At the r²SCAN, from the Fermi surface level, NbGeSb (space group P4/nmm) shows a mean intraband plasma frequency of 2.17 eV.
At the r²SCAN+D4 level, hexagonal GeSb4Te7 (space group P-3m1) shows a net magnetic moment μ of 0.00 μ_B/atom.
At the r2SCAN meta-GGA level, NbSm3O7 (space group Ama2) shows a heat of formation of -3.58 eV per atom.
According to r2SCAN meta-GGA, Li3Ag3In2 (space group R3m) has a calculated band gap Eg of 0.00 eV.
At the a learned potential, quasi-harmonic to first order, on a structure that the potential relaxed and DFT didn't level, filled skutterudite Os4LaP12 (space group Im-3) shows an αL (directional avg., 300 K, ML potential) of 5.6 10⁻⁶/K, a mean linear thermal expansion coefficient from 300 to 1000 K predicted by a machine-learning potential of 6.4 10⁻⁶/K, a MLIP-predicted mode-averaged Gruneisen parameter at T = 300 K of 1.41, a constant-volume temperature derivative of pressure at 300 K from a machine-learned force field of 3.17 MPa/K, an αa(300 K) from a machine-learned interatomic potential of 5.6 10⁻⁶/K and a b-axis CTE at 300 K (ML potential) of 5.6 10⁻⁶/K.
At the r2SCAN meta-GGA level, Be11Pd2 (space group R3m) shows a √⟨v_F²⟩ of 5.94 10⁵ m/s.
According to r²SCAN+rVV10, NbIn2S2 (space group R3m) has a frequency of the lowest Γ-point optical mode of 21 cm⁻¹ and a highest Γ-point phonon frequency without LO–TO splitting of 438 cm⁻¹.
At the HSE06 hybrid DFT level, SmN (space group Fm-3m) (remark: 4f levels left out) shows a calculated band gap Eg of 0.67 eV. In the lab, SmN (Fm-3m) shows an optical gap of 1.3 eV (give or take 0.1, at an unstated temperature, by optical reflection and transmission, on a polycrystalline film).
According to G0W0 with spin-orbit coupling, TiSrGeO5 (space group Cc) has a calculated band gap Eg of 5.10 eV.
According to r2SCAN meta-GGA, ZnLiKS2 (space group I-4m2) has a heat of formation of -1.32 eV per atom.
According to r²SCAN+rVV10, HfC2N4 (space group Pnnm) has a static k value of 14.9.
At the r²SCAN+rVV10 level, HgCuAgI2Br2 (space group C2) shows a net magnetic moment μ of 0.00 μ_B/atom.
At the a learned potential, at 300 K with vibrations, on a structure that the potential relaxed and DFT didn't level, Ir5Mg2SiB2 (space group P4/mbm) shows a mean atomic volume at T = 300 K from a machine-learned force field with lattice vibrations of 12.58 A^3/atom. When it is measured, the volume is 12.56 Å³/atom (diffraction).
At the r²SCAN with independent particles and HSE06's gap, at long wavelengths level, B3P4N3Se2 (space group P3) shows a static birefringence Δn (IPA) of 0.016 and an independent-particle refractive index in the long-wavelength limit of 2.01.
According to G0W0 with the Bethe-Salpeter equation (from r²SCAN), Tl2TeCl6 (space group R-3) has a lowest direct exciton energy (G0W0+BSE) of 3.80 eV and a calculated exciton binding energy Eb accounted for in the optical band gap of 0.47 eV.
At the phonons alone in r²SCAN, at 300 K level, ZrScCN (space group P4/mmm) shows a mean free path of conduction electrons at 300 K with the r2SCAN meta-GGA of 39.1 nm.
At the r2SCAN meta-GGA level, GaSbO3 (space group R3m) shows a net magnetic moment μ of 0.00 μ_B/atom.
At the r2SCAN meta-GGA level, Be2CuNi (space group P4/mmm) shows a volumetric mass density of 6.37 g/cm^3, a formation energy ΔEcp relative to the most competing phases of 11 meV atom⁻¹, an atomization energy per atom of 4.31 eV per atom and a total density of states (TDOS) at EF of 0.31 per eV per atom.
At the r2SCAN meta-GGA level, ScCl3O6 (space group R32) shows a heat of formation of -0.69 eV per atom.
At the r2SCAN meta-GGA level, Ti3B2N2 (space group R-3m) shows a net magnetic moment μ of 0.00 μ_B/atom.
At the r2SCAN meta-GGA level, Ni2Th4La (space group Cmmm) (spin-restricted) shows a volumetric mass density of 10.50 g/cm^3, an atomization energy per atom of 5.45 eV per atom and a total density of states (TDOS) at EF of 1.346 per eV per atom.
According to r2SCAN meta-GGA, SnGaSr2 (space group C2/m) has a cell volume per atom of 33.1 A^3/atom.
According to r²SCAN+rVV10, Cd3Au2KSb (space group P4/nmm) has a volumetric mass density of 8.90 g/cm^3, a formation energy ΔEcp relative to the most competing phases of 61 meV atom⁻¹, an atomization energy per atom of 2.48 eV per atom and a total density of states (TDOS) at EF of 0.21 per eV per atom.
According to isotropic Eliashberg theory in PBEsol, TlAs (space group R-3m) has a superconducting transition temperature from isotropic Eliashberg theory of 3.4 K.
According to r2SCAN meta-GGA, trigonal Mg3As2 has an average electron effective mass of 0.31 mₑ.
At the r2SCAN meta-GGA level, ZnCdMgP2 (space group P3m1) shows an electronic part of the relative permittivity (εel) of 10.27, a frequency of the lowest Γ-point optical mode of 67 cm⁻¹, a highest Γ-point phonon frequency including LO–TO splitting of 356 cm⁻¹ and an average frequency of the IR-active modes of 122 cm⁻¹.
At the r²SCAN+rVV10 level, HgLi2SiTe4 (space group I-42m) (gap: HSE06, wavelength: 2000, thickness: 500) shows a calculated Kane energy at the minimum direct band gap of 3.29 eV.
At the r²SCANh level, CdSb-type ZnAs shows a calculated Eg^dir of 1.50 eV and a volumetric mass density of 6.01 g/cm^3.
At the DFT (PBEsol) level, PbBaF6 (space group R-3) shows a volumetric mass density of 6.34 g/cm^3.
At the DFT (PBE) level, Au4Ba (space group Cmcm) shows a heat of formation of -0.48 eV per atom.
At the a learned potential, on a structure that the potential relaxed and DFT didn't level, LiSb3O7 (space group Pc) shows an equilibrium volume V0 from ML force field relaxation only (no DFT relaxation) of 11.40 A^3/atom, a formation energy from a machine-learning potential on its own relaxed structure without DFT relaxation of -1.737 eV per atom and a ML-potential decomposition energy (negative if stable, structure relaxed by the potential and not by DFT) of 24 meV atom⁻¹.
At the HSE06 hybrid DFT level, KNa2BF6 (space group I-4m2) shows a calculated Eg^dir of 7.90 eV.